First-principles data

When purple plague (Al2Au) (space group Fm-3m) is calculated with BLYP (remark: without LO-TO splitting), the maximum zone-center phonon frequency (no LO-TO splitting) is 232 cm-1.
We ran EAM (force field) on CoPt3Cu3 (space group Imm2) (remark: without LO-TO splitting) and found that its maximum zone-center phonon frequency (no LO-TO splitting) is 251 cm-1.
We ran r2SCAN on RhPtAl2 (space group P4/mmm) (remark: without LO-TO splitting) and found that its maximum zone-center phonon frequency (no LO-TO splitting) is 392 cm-1.
When Ta2VMn (space group P2/m) is calculated with PBE (remark: without LO-TO splitting), the maximum zone-center phonon frequency (no LO-TO splitting) is 260 cm-1.
When Ti2SnO6 (space group C222) is calculated with MACE-MPA-0 (machine-learned potential) (remark: without LO-TO splitting), the maximum zone-center phonon frequency (no LO-TO splitting) is 869 cm-1.
We ran PBEsol on HfZrS4 (space group P4/nbm) (remark: without LO-TO splitting) and found that its maximum zone-center phonon frequency (no LO-TO splitting) is 385 cm-1.
We ran MACE-MPA-0 (machine-learned potential) on MgAl3 (space group Cmmm) (+1.5% isotropic strain within the (001) plane) (remark: without LO-TO splitting) and found that its maximum zone-center phonon frequency (no LO-TO splitting) is 272 cm-1.
When tellurium-I is calculated with PBE+SOC (remark: without LO-TO splitting), the maximum zone-center phonon frequency (no LO-TO splitting) is 126 cm-1. Experiment gives it a highest zone-centre phonon of 140 cm⁻¹ (trigonal, 300 K, Raman scattering).
When ZrSi5N8 (space group R-3m) is calculated with SevenNet-l3i5+D3(BJ) (machine-learned potential) (remark: without LO-TO splitting), the maximum zone-center phonon frequency (no LO-TO splitting) is 932 cm-1.
We ran PBE on zinc-blende SiGe (+3.6% (110) biaxial strain, out-of-plane dimension fixed) (remark: without LO-TO splitting) and found that its maximum zone-center phonon frequency (no LO-TO splitting) is 380 cm-1. Experiment gives Si0.5Ge0.5 (diamond-type random alloy, Fd-3m) a highest zone-centre phonon of 490 cm⁻¹ (film, 300 K, Raman scattering).
When YScInN3 (space group P3m1) is calculated with PET-OMat-S (machine-learned potential) (remark: without LO-TO splitting), the maximum zone-center phonon frequency (no LO-TO splitting) is 575 cm-1.
When strontium cerate (SrCeO3) (space group P3m1) (+2.4% (0001) biaxial strain, out-of-plane dimension fixed) is calculated with PBE (remark: without LO-TO splitting), the maximum zone-center phonon frequency (no LO-TO splitting) is 490 cm-1.